DFT results

| Crystal | Symmetry | Case | experiment | Method | Remark | Highest zone-center phonon frequency [cm⁻¹] |
|---|---|---|---|---|---|---|
| ZrRu6Si4 | P-6m2 | - | - | HSE06 hybrid DFT | without LO-TO splitting | 425 |
| diindium trisulfide (In<sub>2</sub>S<sub>3</sub>) | C2/m | under biaxial strain of +3% in the (001) plane | unstrained In2S3 (tetragonal defect spinel, I41/amd): highest zone-centre phonon 367 cm⁻¹ (Raman scattering) | DFT (PBEsol) | without LO-TO splitting | 295 |
| CaCu<sub>4</sub>Sn | F-43m | - | - | r2SCAN meta-GGA | without LO-TO splitting | 255 |
| Ir<sub>2</sub>InPb | P4/mmm | - | - | r2SCAN meta-GGA | without LO-TO splitting | 175 |
| SrAlGaB<sub>2</sub>O<sub>7</sub> | R3 | under biaxial strain of +1.5% in the (0001) plane | - | MACE-MPA-0 (machine-learned potential) | without LO-TO splitting | 1212 |
| A15 Ti<sub>3</sub>Pt | - | shear strain of +1.5% between the [001] and [110] directions | - | PET-OMat-S (machine-learned potential) | without LO-TO splitting | 327 |
| WVS₃Se | P3m1 | (0001) in-plane biaxial strain of +0.5% | - | r²SCAN+D3(BJ) | without LO-TO splitting | 437 |
| PdCu<sub>4</sub>Bi | F-43m | - | - | PET-OMAD-S (machine-learned potential) | without LO-TO splitting | 296 |
| TiAuCl<sub>6</sub> | P-1 | with the lattice vectors of ZrAuCl<sub>6</sub> | - | r²SCAN+D3(BJ) | without LO-TO splitting | 391 |
| ordered In<sub>0.2</sub>Ga<sub>0.8</sub>As | I-4 | - | - | r2SCAN meta-GGA | without LO-TO splitting | 261 |
| SrCa2Au | P4mm | - | - | DFT (PBEsol) | without LO-TO splitting | 176 |
| ruthenium tetraoxide (RuO<sub>4</sub>) | C2/c | - | - | rev-vdW-DF2 | without LO-TO splitting | 953 |
| Sc<sub>2</sub>SnSe<sub>4</sub> | C2/m | - | - | PET-OMAD-S (machine-learned potential) | without LO-TO splitting | 275 |
| Y<sub>2</sub>VBiO<sub>8</sub> | I-4m2 | - | - | PET-OMAD-S (machine-learned potential) | without LO-TO splitting | 853 |
| Ba<sub>2</sub>CuPtGe<sub>6</sub> | Amm2 | - | - | MACE-MPA-0 (machine-learned potential) | without LO-TO splitting | 187 |
| Ba<sub>4</sub>PI<sub>4</sub>Br | C2/m | under biaxial strain of +1.6% in the (100) plane | - | DFT (PBEsol) | without LO-TO splitting | 198 |